Computed values

formula	space group	case	measured	functional	result
Ga$_{2}$AlP$_{3}$	#119	+2% biaxial strain in the (001) plane	-	r2SCAN	energy difference ΔE with respect to the unstrained lattice 6.855 meV per atom; mean biaxial stress (tension positive) 2.748 GPa
LiNb3O8	Cm	-	LiNb3O8 (P21/c): band gap 3.71 eV (powder, diffuse reflectance)	DD-RSH-CAM	theoretical E$_{gap}$ 5.03 eV
W$_{2}$Al$_{2}$SO$_{7}$	#44	-	-	r2SCAN	maximum zone-centre vibrational frequency of the computational cell 873.5 cm⁻¹
ordered SrNiRuSi$_{1.5}$Ge$_{0.5}$	#5	-0.75% biaxial strain in the (001) plane	-	r2SCAN+rVV10	average volume per atom 17.2 Å3/atom